DFT results

PW91 predicts that rock-salt LaP has a Hill shear modulus of 45.06 GPa, a Young's modulus E in the Hill approximation of 111.8 GPa, an elastic stiffness c11 of 162.7 GPa, an elastic stiffness c12 of 26.43 GPa, an elastic stiffness c44 of 33.96 GPa and a Poisson's ratio (Hill) of 0.241.
DFT-r2SCAN gives InCuSiO4 [I2_12_12_1] a D(E) averaged from about 0.4 eV below to about 0.4 eV above EF of 0.468 states/eV per atom.
DFT-PBEsol predicts that ZnSiO3 [Pbcm] has a volume per atom of 14.0 Å^3/atom. When ZnSiO3 (C2/c) is measured, the volume is 11.05 Å³/atom (diffraction).
DFT-PBEsol gives the potassium scandium titanium oxide KScTi2O6 [I-42m] (at 12 GPa) a calculated min. direct gap of 2.199 eV.
PET-OMAD-S+D3(BJ) (machine-learned potential) gives Sn5MgO6 [P4mm] (+1.5% biaxial strain in the (001) plane) an elastic strain energy of 3.931 meV per atom and an average in-plane stress (σxx + σyy)/2 (tensile > 0) of 2.497 GPa.
PBE+U gives the europium silver gallium silicide Eu2AgGa10Si2 [P4/nbm] a formation enthalpy of -0.23 eV per atom.
MACE-MPA-0 (machine-learned potential) gives ZnMgSiO4 [I2_12_12_1] (+1% uniaxial strain along [010]) a volume per atom of 11.8 Å^3/atom.
MACE-MPA-0 (machine-learned potential) gives the magnesium zinc oxide MgZn2O3 [Cc] (-4.5% uniaxial strain along [001], other dimensions held) an elastic strain energy of 14.70 meV per atom and a uniaxial stress (tension positive) of -8.641 GPa.
DFT-PBE predicts that Pt3Cu intermetallic [Pmmm] (+1.2% uniaxial strain along [001]) has a D(E) averaged from about 0.2 eV below to about 0.2 eV above EF of 1.415 states/eV per atom, a ⟨vF⟩ of 2.627 10⁵ m/s and an elastic strain energy of 0.983 meV per atom.
MACE-MPA-0 (machine-learned potential) gives the indium telluride In6Te [R-3m] a volume per atom of 39.7 Å^3/atom.
DFT-PBE predicts that Ge11Si3 [Cm] (remark: doubtful: it includes the strain energy of another functional's geometry) has a formation enthalpy of 0.03 eV per atom.
optB88-vdW gives the rubidium potassium aluminum fluoride Rb2KAlF6 [Fm-3m] (remark: doubtful) an orientationally averaged effective hole mass (harmonic average) of 6.509 m₀.
SevenNet-0 (machine-learned potential) predicts that the niobium nitride Nb4N [Pm-3m] has a formation enthalpy of -0.42 eV per atom.
DFT-PBEsol gives a 2D form of manganese iron chloride MnFeCl4 a net magnetic moment μ of 1.50 Bohr magnetons per atom.
PBE+D3(BJ) gives the copper aluminum oxide CuAlO2 [P4/mmm] a ⟨vF⟩ of 1.796 10⁵ m/s.
r2SCAN+D4 predicts that ordered Ga1.5Al0.5O3 [R3] (+0.8% biaxial strain in the (0001) plane) has a me* of 0.29 m₀.
HSE06@PBE gives monoclinic CsHSO4 (-1.5% biaxial strain in the (100) plane, other dimensions held) a calculated min. direct gap of 7.313 eV.
DFT-PBE gives Pt3PdGe2Si2 [Pm] (-1.2% biaxial strain in the (001) plane) a volume per atom of 15.9 Å^3/atom.
HSE06@PBE predicts that orthorhombic tridymite (SiO2) [C222_1] (+0.75% uniaxial strain along [100]) has a calculated E_gap of 7.32 eV. In the lab, unstrained SiO2 (phase not stated) shows a band gap of 9.0 eV (indirect).
DFT-PBEsol gives Ca2Si2Se3Te3 [Cm] (on the lattice of Ca2Ge2Se3Te3) an average nearest-neighbour interatomic distance of 2.710 Å and an average distance from the Si site to its 6 nearest neighbors of 2.882 Å.
DFT-PBE predicts that Na4Cr4PAs3 [Pmm2] (+1.6% uniaxial strain along [001]) (remark: doubtful: it includes the strain energy of another functional's geometry) has an elastic strain energy of 0.501 meV per atom.
PBE0@PBE predicts that Cs2O6IBr [Cm] (-1% biaxial strain in the (001) plane) has a calculated min. direct gap of 5.127 eV.
DFT-PBE predicts that ordered Ge1.5Si1.5N4 [Pm] has a formation enthalpy of -0.54 eV per atom.
DFT-HSE06 predicts that cubic perovskite AlLaO3 (+2% biaxial strain in the (001) plane, other dimensions held) has a calculated min. direct gap of 4.817 eV. In experiments on unstrained AlLaO3 (perovskite, R-3c), the band gap is 5.6 eV.